Simulation summary

wurtzite ZnO (P63mc) by PBEsol => lowest zone-centre optic mode frequency (negative when imaginary) 87.46 cm^-1, orientation-averaged phonon thermal conductivity at 300 K 47.11 W/(m K), lattice thermal conductivity perpendicular to the c axis at 300 K 44.64 W/(m K), κph ∥ c at 300 K 52.05 W/(m K), average κL at 300 K (isotopically pure) 52.26 W/(m K); vs experiment: thermal conductivity = 60 W/(m K) (300 K), thermal conductivity = 60 W/(m K) (wurtzite, in the basal plane), thermal conductivity = 54 W/(m K) (single crystal, along c, 300 K)
ordered In0.5Al0.5P (No. 156) by mBJ => theoretical band gap 2.21 eV; vs experiment: In0.5Al0.5P (alloy, F-43m): smallest direct gap = 2.69 eV (film, 5 K)
HfNiGe (No. 216) by PBE0 => theoretical min. direct gap 2.453 eV
2H-SiC (No. 186), (0001) in-plane biaxial strain of -0.8% by PBEsol => strain energy per atom 2.570 meV atom⁻¹, average in-plane stress (tensile positive) -4.973 GPa
TiN, uniaxial [001] strain of +1.2% by PBE => theoretical band gap 0.00 eV; vs experiment: unstrained TiN (rock-salt (B1), Fm-3m): band gap = 0 eV (a metal, no gap)
CaH2 (Fm-3m) by PBEsol => theoretical band gap 0.00 eV
Cs2HgO2 (I4/mmm) by PET-MAD-S 1.6+D3(BJ) (machine-learned potential) => atomic volume 27.9 Å³/atom; vs experiment: volume = 27.46 Å³/atom (diffraction)
Mg3STe2 (No. 119) by PBEsol+D3 => orientationally averaged effective hole mass (harmonic average) 0.473 m_e, Voigt–Reuss–Hill shear modulus 12.60 GPa, Hill-averaged Young's modulus 34.72 GPa, elastic stiffness c11 72.14 GPa, elastic stiffness c12 34.77 GPa
rock-salt KF, pressure: 15 GPa by PBEsol => atomic volume 14.6 Å³/atom; vs experiment: KF (Fm-3m) at ambient pressure: volume = 19.11 Å³/atom (diffraction)
V2C (P-3m1) by WC => N(E) within ~0.2 eV of EF 0.515 states/eV per atom
ZnSe, (001) in-plane biaxial strain of +1.5% by PBE => atomic volume 23.8 Å³/atom; vs experiment: unstrained ZnSe (F-43m): volume = 22.76 Å³/atom (diffraction)
rock-salt RbF (No. 225) by PBEsol => atomic volume 22.0 Å³/atom; vs experiment: volume = 22.43 Å³/atom (diffraction)
rhombohedral Sb (R-3m), +2% biaxial strain in the (0001) plane by PBEsol (remark: doubtful: the k-mesh, or the interpolation on it, may be too coarse) => N(E) within ~0.2 eV of EF 0.070 states/eV per atom
Ti2Ag (I4/mmm), -1.5% biaxial strain in the (001) plane by EAM (force field) => atomic volume 17.7 Å³/atom
half-Heusler ScAuSn (F-43m) by r2SCAN => atomic volume 22.6 Å³/atom; vs experiment: volume = 22.04 Å³/atom (diffraction)
MoSi2-type Ti2Pd (I4/mmm), -0.75% biaxial strain in the (001) plane by PBEsol => in-plane ρ0 × λ (⊥ c) 10.33 10⁻¹⁶ Ω m², ρ × λ parallel to the c axis 12.82 10⁻¹⁶ Ω m², strain energy per atom 1.088 meV atom⁻¹, average in-plane stress (tensile positive) -1.319 GPa